{"formula": "C12H11Cl2N3Zn", "sg": "P-1", "xc": "r²SCAN+rVV10", "cell volume per atom [Å^3/atom]": 10.7}
{"formula": "Ba₈Cr₃N₈", "sg": "#12", "xc": "r2SCAN meta-GGA", "cell volume per atom [Å^3/atom]": 22.9}
{"formula": "Ba6IrAg2Au", "sg": "P21/c", "xc": "r2SCAN meta-GGA", "cell volume per atom [Å^3/atom]": 41.3}
{"formula": "double perovskite LiPr₂RuO₆", "xc": "r2SCAN meta-GGA", "cell volume per atom [Å^3/atom]": 12.2}
{"formula": "Li₂YPuS₄", "sg": "#10", "xc": "r2SCAN meta-GGA", "cell volume per atom [Å^3/atom]": 21.0}
{"formula": "InGa9Al2", "sg": "P4/mmm", "xc": "r2SCAN meta-GGA", "cell volume per atom [Å^3/atom]": 18.2}
{"formula": "ThAuSi", "sg": "#187", "xc": "r2SCAN meta-GGA", "cell volume per atom [Å^3/atom]": 22.3, "observed": "volume 21.81 Å³/atom (diffraction)"}
{"formula": "ordered PtGa₀.₅Al₁.₅", "sg": "#26", "xc": "r2SCAN meta-GGA", "cell volume per atom [Å^3/atom]": 15.6}